Computed values

1. NaFe(BF4)F2 (#13): r2SCAN (remark: the magnetic order is undecided) highest magnetic moment on any atom 3.37 Bohr magnetons, spontaneous magnetization 0.34 T, FM stabilisation energy against the most favourable competing order 0.0 meV per magnetic atom
2. Mg4Co2GeO8 (#156): r2SCAN+U (remark: the magnetic order is undecided) highest magnetic moment on any atom 2.59 Bohr magnetons, spontaneous magnetization 0.00 T, FM stabilisation energy against the most favourable competing order -31 meV per magnetic atom
3. YMnB4 (#55): r2SCAN highest magnetic moment on any atom 2.23 Bohr magnetons, spontaneous magnetization 0.00 T, modulus of the electron spin polarization P(EF) 0.0 %, FM stabilisation energy against the most favourable competing order -19 meV per magnetic atom
4. K2VBr4 (#65): r2SCAN+U (remark: the magnetic order is undecided) highest magnetic moment on any atom 2.63 Bohr magnetons, spontaneous magnetization 0.14 T, FM stabilisation energy against the most favourable competing order 0.0 meV per magnetic atom
5. BaFe(CO3)2 (C2/m): r2SCAN+U highest magnetic moment on any atom 3.49 Bohr magnetons, spontaneous magnetization 0.00 T, FM stabilisation energy against the most favourable competing order -11 meV per magnetic atom
6. Hf5NiSb2 (#140): r2SCAN highest magnetic moment on any atom 0.51 Bohr magnetons, spontaneous magnetization 0.11 T, modulus of the electron spin polarization P(EF) 18 %, FM stabilisation energy against the most favourable competing order 21 meV per magnetic atom
7. Sr2Ca3Al3 (#108): r2SCAN highest magnetic moment on any atom 0.12 Bohr magnetons, spontaneous magnetization 0.01 T, modulus of the electron spin polarization P(EF) 0.0 %, FM stabilisation energy against the most favourable competing order 10 meV per magnetic atom
8. MnFeSiN3 (P21): r2SCAN highest magnetic moment on any atom 3.59 Bohr magnetons, spontaneous magnetization 0.00 T
9. CuRe2O8 (C2/m): r2SCAN+rVV10 highest magnetic moment on any atom 0.72 Bohr magnetons, spontaneous magnetization 0.00 T, FM stabilisation energy against the most favourable competing order -1 meV per magnetic atom [observed: saturation moment per atom 0.09091 μB (powder, 2 K, VSM M-H curve to 9 T)]
10. LiNi3Ga2O8 (#166): r2SCAN highest magnetic moment on any atom 0.86 Bohr magnetons, spontaneous magnetization 0.26 T, FM stabilisation energy against the most favourable competing order 4.4 meV per magnetic atom
11. MnCrS2 (#26): r2SCAN+rVV10 (remark: the magnetic order is undecided) highest magnetic moment on any atom 4.05 Bohr magnetons, spontaneous magnetization 0.14 T, modulus of the electron spin polarization P(EF) 100 %, FM stabilisation energy against the most favourable competing order -120 meV per magnetic atom
12. Eu2O2S (P-3m1): r2SCAN highest magnetic moment on any atom 6.02 Bohr magnetons, spontaneous magnetization 1.59 T, modulus of the electron spin polarization P(EF) 100 %, FM stabilisation energy against the most favourable competing order 10 meV per magnetic atom
13. matlockite-type EuOCl: r2SCAN+rVV10 (remark: the magnetic order is undecided) highest magnetic moment on any atom 5.99 Bohr magnetons, spontaneous magnetization 1.33 T, modulus of the electron spin polarization P(EF) 100 %, FM stabilisation energy against the most favourable competing order 1 meV per magnetic atom
14. Co6H (#166): r2SCAN highest magnetic moment on any atom 1.99 Bohr magnetons, spontaneous magnetization 1.87 T, modulus of the electron spin polarization P(EF) 69 %, FM stabilisation energy against the most favourable competing order 20 meV per magnetic atom
15. Rb3Ag2Cu2O8 (#2): r2SCAN highest magnetic moment on any atom 0.11 Bohr magnetons, spontaneous magnetization 0.04 T, modulus of the electron spin polarization P(EF) 100 %, FM stabilisation energy against the most favourable competing order 26 meV per magnetic atom
16. Li3Ni4O8 (#5): r2SCAN+U (remark: the magnetic order is undecided) highest magnetic moment on any atom 0.96 Bohr magnetons, spontaneous magnetization 0.09 T, FM stabilisation energy against the most favourable competing order -4 meV per magnetic atom
17. VI2 (#62): PBE+D3 highest magnetic moment on any atom 2.49 Bohr magnetons, spontaneous magnetization 0.00 T, FM stabilisation energy against the most favourable competing order -1 meV per magnetic atom
18. Na2MoF6 (#12): r2SCAN+U (remark: the magnetic order is undecided) highest magnetic moment on any atom 1.09 Bohr magnetons, spontaneous magnetization 0.14 T, FM stabilisation energy against the most favourable competing order 0.0 meV per magnetic atom
19. KFeO(SeO3) (#1): PBE highest magnetic moment on any atom 3.25 Bohr magnetons, spontaneous magnetization 0.00 T, FM stabilisation energy against the most favourable competing order -332 meV per magnetic atom
20. Ba2MgCoO6 (#225): r2SCAN highest magnetic moment on any atom 1.47 Bohr magnetons, spontaneous magnetization 0.28 T, FM stabilisation energy against the most favourable competing order 68 meV per magnetic atom
21. GdScWO6 (#13): r2SCAN+U highest magnetic moment on any atom 6.88 Bohr magnetons, spontaneous magnetization 0.00 T, FM stabilisation energy against the most favourable competing order -1 meV per magnetic atom
22. Ca2HfMoO6 (P21/c): r2SCAN+U highest magnetic moment on any atom 1.05 Bohr magnetons, spontaneous magnetization 0.00 T, FM stabilisation energy against the most favourable competing order -37 meV per magnetic atom
23. Rb4Mg2FeCl11 (Amm2): r2SCAN+U+rVV10 highest magnetic moment on any atom 3.89 Bohr magnetons, spontaneous magnetization 0.00 T, FM stabilisation energy against the most favourable competing order -159.7 meV per magnetic atom
24. Cr3CAs (#140): r2SCAN highest magnetic moment on any atom 2.51 Bohr magnetons, spontaneous magnetization 0.01 T, modulus of the electron spin polarization P(EF) 10 %, FM stabilisation energy against the most favourable competing order -84 meV per magnetic atom